Simulation summary

DFT (LDA) predicts that LaYPt2 (Amm2) (+1.6% biaxial strain in the (001) plane) has a mean atomic volume of 22.7 A^3/atom.

PET-OMAD-S (machine-learned potential) gives HfRuIrIn (F-43m) a bulk modulus B of 204 GPa.

DFT-r2SCAN predicts that Sc2S (P4/nmm) (+1.5% (100) biaxial strain) (remark: without LO-TO splitting) has a highest Γ-point phonon frequency of 338 1/cm.

DFT-PBEsol predicts that Zn3MoO6 (R3) (-1% (0001) biaxial strain) (remark: without LO-TO splitting) has a highest Γ-point phonon frequency of 785 1/cm.

DFT-r2SCAN gives Sn4SSeTe2 (R-3m) a mean atomic volume of 28.9 A^3/atom.

Measurements on TiSi (Pnma) find a formation enthalpy of -143 kJ/mol (mass spectrometry). DFT-HSE06 predicts that titanium monosilicide (Cmcm) (remark: doubtful: it includes the strain energy of another functional's geometry) has a formation energy per atom of -0.82 eV atom⁻¹.

PBEsol on HSE06 bands with spin–orbit coupling predicts that zinc-blende MgSe (F-43m) has a direction-averaged μ_e at 300 K of 313.7 cm2/V·s and a one-third of the trace of the hole mobility tensor at 300 K of 15.13 cm2/V·s.

HLE17 predicts that Cs2SrI3Cl (Immm) (remark: doubtful) has a hole effective mass (harmonic mean over directions) of 2.840 m_0.